Simulation summary

1. PbCd₃S₄ (space group No. 8): HSE06 computed band gap 2.02 eV
2. GeSSe (space group No. 25), two-dimensional (2D) nanosheet, 3 layers thick: HISS computed band gap 1.04 eV
3. Ta4ZnGaC2 (space group P-6m2), (11-20) surface, 6.2 Å film: HISS+SOC computed band gap 0.00 eV
4. Ag₃Te₂ (001) surface (space group No. 113), d_slab = 15.4 Å: MS-B86bl computed band gap 0.00 eV
5. Sr₃Ni₃Ga₄ (112̄0) surface (space group No. 160), d_slab = 10.3 Å: HSE06 computed band gap 0.00 eV
6. Rb₂Li₄Ac₂Bi₃Sb (space group No. 8): HSE06 computed band gap 1.15 eV
7. BaPtGa₃, (100)-cut slab, around 11 angstroms thick, outermost gallium swapped out for aluminum: HSE12s computed band gap 0.00 eV
8. Nb3WMo2 (space group Cmmm), (100) surface, 6.8 Å film: HSEsol computed band gap 0.00 eV
9. MoSSe (space group No. 58), two-dimensional (2D) nanosheet, 3 layers thick: HISS+SOC computed band gap 1.81 eV; vs experiment: MoSSe (P3m1): optical gap 1.78 eV (film, 1 layer, 0 K, photoluminescence of the neutral exciton)
10. Ti₂In₃ (space group No. 83): HSE06 computed band gap 0.00 eV
11. Ca₁₀N₄Se₃S (space group No. 1): DD-RSH-CAM computed band gap 2.61 eV
12. 2H-Au (112̄0) surface, d_slab = 8.5 Å: HSE03 computed band gap 0.00 eV; vs experiment: bulk Au (Fm-3m): band gap 0 eV (a metal, no gap)
13. RhPt₃ (100) surface (space group No. 139), d_slab = 7.8 Å: HSE06 computed band gap 0.00 eV
14. GdCd₃ (space group No. 194): HISS computed band gap 0.00 eV
15. LaIrIn2 (space group Cmcm), (001) surface, 4.1 Å film: r2SCAN+SOC computed band gap 0.00 eV
16. Nb₂CuC MAX phase (112̄0) surface, d_slab = 4.7 Å: PBEsol computed band gap 0.00 eV
17. V3CoNi2Si3 (space group P3m1), (11-20) surface, 5.6 Å film: HSE06 computed band gap 0.00 eV
18. In₃AlGaPAs₄ (space group No. 5): r2SCAN computed band gap 0.75 eV
19. Ti4W (space group P21/m), (001) surface, 20.7 Å film: HSE06 computed band gap 0.00 eV
20. YFe₄Ge₂, (100)-cut slab, around 7 angstroms thick, outermost germanium swapped out for tin: PBEsol computed band gap 0.00 eV
21. NaZrS₂ (112̄0) surface (space group No. 166), d_slab = 7.2 Å: HSE06 computed band gap 0.00 eV
22. LaFeGe₃ (100) surface (space group No. 107), d_slab = 8.6 Å: PBEsol computed band gap 0.00 eV
23. Sc₃Sb₂Te (100) surface (space group No. 12), d_slab = 14.5 Å: HSE06 computed band gap 0.00 eV
24. Cs₂TaBr₆ (110) surface (space group No. 225), d_slab = 11.3 Å: rev-vdW-DF2 computed band gap 0.00 eV
25. CsK₃Li₂Sb₂ (space group No. 6): HSE06 computed band gap 1.38 eV
26. YScN₂ (101̄0) surface (space group No. 166), d_slab = 6.7 Å: r2SCAN computed band gap 0.00 eV
27. LaIrSbO (space group P4/nmm), (100) surface, 6.3 Å film: HSE06 computed band gap 0.00 eV
28. Tl2NiBr4 (space group P4/mmm): PBE0 computed band gap 3.19 eV
29. Ti2Ru3Ni2Al3 (space group C2/m), (100) surface, 11.9 Å film: r2SCAN computed band gap 0.00 eV
30. IrNiCuAl₃ (space group No. 99): v2-sregTM computed band gap 0.00 eV
31. Cd3O2Cl2 (space group P21/c): HSE06 computed band gap 2.64 eV
32. MnNi₂Cu (100) surface (space group No. 139), d_slab = 7.2 Å: HSE06 computed band gap 0.00 eV